Calculated properties

## B3AlSb3As (Amm2), at 1.5 GPa
SevenNet-l3i5 (machine-learned potential) results
cell volume per atom: 19 Å³ per atom

## In4PAsSb2 (Pmm2), at 3 GPa
r2SCANh results
cell volume per atom: 29 Å³ per atom

## F (R-3m)
HSE06+D3 results
remark: doubtful: two programs disagree under rVV10
cell volume per atom: 16 Å³ per atom

## Si2CGe (Pmm2)
PET-MAD-S 1.6 (machine-learned potential) results
cell volume per atom: 15 Å³ per atom

## CoWP2 (P63/mmc)
LDA results
cell volume per atom: 13 Å³ per atom

## ScBi2AsSe4Te2 (Cm)
r2SCAN+D3(BJ) results
cell volume per atom: 28 Å³ per atom

## ScTaN2O (Fmm2)
r²SCAN results
cell volume per atom: 13 Å³ per atom

## Nb3Ru6InGa2 (Immm)
HSE06 results
cell volume per atom: 15 Å³ per atom

## Cs2TiSe3 (Cmcm), -2% biaxial strain in the (010) plane
HSE06 results
cell volume per atom: 35 Å³ per atom

## B2ClBr5 (Pm), at 4 GPa
HSE06+D3 results
cell volume per atom: 24 Å³ per atom

## MgBi2O6 (C2/m)
AM05 results
cell volume per atom: 14 Å³ per atom

## Fe4PdPt3 (I4/mmm)
HSEsol results
cell volume per atom: 14 Å³ per atom

## CsTiO6I (P312), -3% biaxial strain in the (0001) plane
MACE-MPA-0+D3(BJ) (machine-learned potential) results
cell volume per atom: 17 Å³ per atom

## CuAu-I-type MnPd
PET-OMat-S (machine-learned potential) results
remark: doubtful: it relaxed to a cell whose proportions differ from the given one's by over 8%
cell volume per atom: 15 Å³ per atom
measured: volume = 14.84 Å³/atom (diffraction)

## Pb2GeSi9 (P3m1)
HSE12 results
cell volume per atom: 23 Å³ per atom

## MgZn3S4 (P3m1)
PET-OMat-S (machine-learned potential) results
cell volume per atom: 21 Å³ per atom

## hafnon (HfSiO4)
MACE-MPA-0 (machine-learned potential) results
cell volume per atom: 11 Å³ per atom
measured: volume = 10.73 Å³/atom (diffraction)

## Zr2P2O (C2/m), -3% biaxial strain in the (100) plane
HISS+SOC results
cell volume per atom: 18 Å³ per atom

## Mg2PN3 (Cmc21), -1% biaxial strain in the (100) plane
GGA-PBEsol results
cell volume per atom: 11 Å³ per atom
measured: unstrained Mg2PN3 (Cmc21): volume = 10.87 Å³/atom (diffraction)

## In2GaN3 (P-3m1), at 5 GPa
r²SCAN results
cell volume per atom: 11 Å³ per atom

## CdAl3N (Pm-3m)
r²SCAN results
cell volume per atom: 14 Å³ per atom

## KRbZnSnTe4 (I222)
mBEEF results
cell volume per atom: 37 Å³ per atom

## Ba2SnPbO6 (C2/m), -2% uniaxial strain along [100]
MACE-MPA-0 (machine-learned potential) results
cell volume per atom: 15 Å³ per atom

## Ru2Pt (C2/c)
GGA-PBEsol results
cell volume per atom: 14 Å³ per atom